Calculated properties

With PBE+U, we obtain for gadolinium platinum silicide (GdPtSi2) (Immm, No. 71) a total magnetic moment per atom of 0.00 Bohr magnetons per atom.

Calculations on a sheet of CuClBr with DFT (PBEsol) yield a total magnetic moment per atom of 0.33 Bohr magnetons per atom.

With DFT (PBE), we obtain for NiVAs2 (Pmn21) (-0.8% uniaxial strain along [100]) a total magnetic moment per atom of 0.24 Bohr magnetons per atom.

Calculations on lithium mercury iron fluoride (LiHgFeF6) (P-31c, No. 163) with PBE+U yield a total magnetic moment per atom of 0.00 Bohr magnetons per atom.

Calculations on intermetallic CoAg (R-3m, No. 166) with DFT (PBEsol) yield a total magnetic moment per atom of 0.89 Bohr magnetons per atom.

Calculations on rock salt erbium monosulfide (under uniaxial strain of +2.4% in the [001] direction) with r2SCAN meta-GGA (remark: not the ground state; doubtful: the cells may be in different spin or electronic states, so their differences needn't come from the stated change) yield a total magnetic moment per atom of 1.21 Bohr magnetons per atom.

With DFT (PBE), we obtain for intermetallic MnCoPtNi (Pmmm, No. 47) a total magnetic moment per atom of 1.10 Bohr magnetons per atom.

Calculations on intermetallic MnFeCo6 (P4/mmm, No. 123) with DFT (PBE) (remark: doubtful) yield a total magnetic moment per atom of 1.76 Bohr magnetons per atom.

Calculations on intermetallic Fe2Co3Ni3 (Pmmm, No. 47) (+3% biaxial strain parallel to (001)) with DFT (PBE) yield a total magnetic moment per atom of 1.54 Bohr magnetons per atom.

With r2SCAN meta-GGA, we obtain for cadmium manganese telluride (CdMnTe2) (P-3m1, No. 164) a total magnetic moment per atom of 1.25 Bohr magnetons per atom.

Calculations on barium iron tantalate (P4/mmm, No. 123) (sheared by +4.5% between the [001] and [110] axes) with LDA+U yield a total magnetic moment per atom of 0.49 Bohr magnetons per atom.

Calculations on nickel aluminum germanide (Ni2AlGe) (Fm-3m, No. 225) (using the Ni2MnGe cell parameters) with MS2 yield a total magnetic moment per atom of 0.00 Bohr magnetons per atom.

Calculations on HfZrVN3 (P-3m1) with DFT (PBE) yield a total magnetic moment per atom of 0.12 Bohr magnetons per atom.

Calculations on FeCo2Ni2 (I4/mmm) with WC yield a total magnetic moment per atom of 1.46 Bohr magnetons per atom.

Calculations on cerium lead tantalum oxide (CePb2TaO6) (R3, No. 146) with MS2 yield a total magnetic moment per atom of 0.10 Bohr magnetons per atom.

Calculations on Mn2AlB2 MAB phase (Cmmm) (-0.5% uniaxial strain along [100]) with DFT (PBE) yield a total magnetic moment per atom of 0.15 Bohr magnetons per atom.

Calculations on MgCrPBr (Pmm2, No. 25) (sheared by +1.5% between the [010] and [001] axes) with DFT-LDA yield a total magnetic moment per atom of 1.00 Bohr magnetons per atom.

Calculations on NiCo5Pd2 (P3m1) (+3% biaxial strain in the (0001) plane, other dimensions held) with DFT-LDA yield a total magnetic moment per atom of 1.14 Bohr magnetons per atom.

Calculations on cubic lanthanum ferrite (under 6 GPa pressure) with WC (remark: doubtful) yield a total magnetic moment per atom of 0.54 Bohr magnetons per atom. When LaFeO3 (orthorhombic perovskite, Pnma) at ambient pressure is measured, the saturation moment per atom is 0.0088 μB (single crystal, in a saturating field, weak ferromagnetic moment of canted antiferromagnet, bulk).

With DFT (PBE), we obtain for cobalt rhodium nickel phosphide (Co2RhNiP2) (P-62m, No. 189) ([0001] axis strained by +2%, remaining dimensions unchanged) a total magnetic moment per atom of 0.18 Bohr magnetons per atom.

With r2SCAN meta-GGA, we obtain for Ba3MnNb2O9 (P-3m1) a total magnetic moment per atom of 0.33 Bohr magnetons per atom. In the lab, it shows a saturation moment per atom of 0.3267 μB (polycrystal, in a saturating field, 1.5 K, dc magnetization up to 35 T).

With DFT (PBE), we obtain for titanium vanadium oxide (TiVO4) (Cmmm, No. 65) (+3% biaxial strain parallel to (001)) a total magnetic moment per atom of 0.17 Bohr magnetons per atom.

With r2SCAN meta-GGA, we obtain for barium osmium gallium oxide (Ba2OsGaO6) (Fm-3m, No. 225) (using the Sr2OsGaO6 cell parameters) a total magnetic moment per atom of 0.30 Bohr magnetons per atom.

Calculations on GdTlSeTe (R3m) with DFT (PBE) yield a total magnetic moment per atom of 1.75 Bohr magnetons per atom.

Calculations on Ba3ScVO6 (C2/c) with r2SCAN meta-GGA yield a total magnetic moment per atom of 0.18 Bohr magnetons per atom.

Calculations on vanadium diselenide (P-3m1, No. 164) with TPSS (remark: doubtful) yield a total magnetic moment per atom of 0.22 Bohr magnetons per atom.

With r2SCAN+rVV10, we obtain for chromium titanium zirconium nitride (CrTi3ZrN5) (I4mm, No. 107) a total magnetic moment per atom of 0.25 Bohr magnetons per atom.

Calculations on intermetallic Mn3Fe3GaBi (P-6m2, No. 187) (under uniaxial strain of -1% in the [0001] direction) with DFT (PBE) yield a total magnetic moment per atom of 1.43 Bohr magnetons per atom.

With DFT (PBEsol), we obtain for intermetallic MnFeCo2Ni4 (Pmm2, No. 25) (under uniaxial strain of +1% in the [100] direction) a total magnetic moment per atom of 1.42 Bohr magnetons per atom.

Calculations on MoSeO4 (P2/m, No. 10) (under 2.5 GPa pressure) with DFT (PBEsol) yield a total magnetic moment per atom of 0.00 Bohr magnetons per atom.

Calculations on ruthenium niobium oxide (RuNbO4) (Cmmm, No. 65) (using the VNbO4 cell parameters) with rSCAN yield a total magnetic moment per atom of 0.20 Bohr magnetons per atom.

With PBE+D3(BJ), we obtain for AgP2VSe6 (C2) a total magnetic moment per atom of 0.20 Bohr magnetons per atom. Measurements on it find a saturation moment per atom of 0.15 μB (isothermal magnetization).